orthorhombic HgCu2GeSe3Te (Ama2) | PBEsol | volume: 24.1 Å³ per atom
rhombohedral ZnCo2RuSc4 (R-3m) | PBEsol (remark: without LO-TO splitting) | top optical phonon: 271 cm⁻¹
monoclinic Cu2Ni2IrCo (C2/m) | MACE-MPA-0 (machine-learned potential) | lowest optical phonon at the zone centre (negative if imaginary): 87.85 cm⁻¹
tetragonal Fe5B2Si (I4/mcm) | MS-B86bl | net moment: 1.18 μB per atom [experiment: saturation moment per atom = 1.169 μB (tetragonal Cr5B3-type, powder, 10 K, M(H) magnetisation)]